Formula & Symmetry & Case & Functional & Remark & Calculated smallest valence-to-conduction band gap at the same k-point [eV] & lab value \\
\hline
SnPS3 & R-3 & - & rev-vdW-DF2 & - & 1.583 & - \\
monoclinic ordered Sn0.5Ge0.25Si0.25 & P2_1/m, No. 11 & - & r2SCAN meta-GGA & - & 0.215 & - \\
GaAuZr & - & slab cut parallel to the (110) plane, roughly 13 angstroms thick & HSE12+SOC & doubtful: the gap is so narrow that the bands may be crossed or inverted & 0.291 & - \\
rhombohedral Ca2AsI (11-20) & R-3m, No. 166 & film thickness 8.7 Å & HISS+SOC & - & 2.083 & - \\
orthorhombic VAgK2S4 (010) & Fddd, No. 70 & film thickness 16.1 Å & HSE06 hybrid DFT & - & 1.883 & - \\
monoclinic Ba2GeO2Te2 & P2_1/m, No. 11 & - & HSE03 & - & 1.339 & - \\
monoclinic MgGeO3 & P2_1/m, No. 11 & two-dimensional (2D) nanosheet, 1 layer thick & r²SCAN+rVV10 & - & 4.668 & bulk MgGeO3 (Pbca): optical gap 5.68 eV (polycrystal, 295 K, diffuse reflectance) \\
monoclinic TeAsI & P2_1/m, No. 11 & two-dimensional (2D) nanosheet, layer count 2 & GW (G₀W₀@r²SCAN) & - & 1.765 & - \\
BaInTaO5 & C2/c & (110) surface, 11.0 Å film & DFT (PBEsol) & - & 2.655 & - \\
monoclinic Al3InAs3Sb (010) & Cm, No. 8 & film thickness 6.3 Å & DFT-LDA & - & 0.399 & - \\
monoclinic ZnCdMgTe3 & Cm, No. 8 & - & HSE06 hybrid DFT & - & 2.206 & - \\
monoclinic PaCs2F7 (001) & C2/c, No. 15 & film thickness 7.0 Å & HISS & - & 7.647 & - \\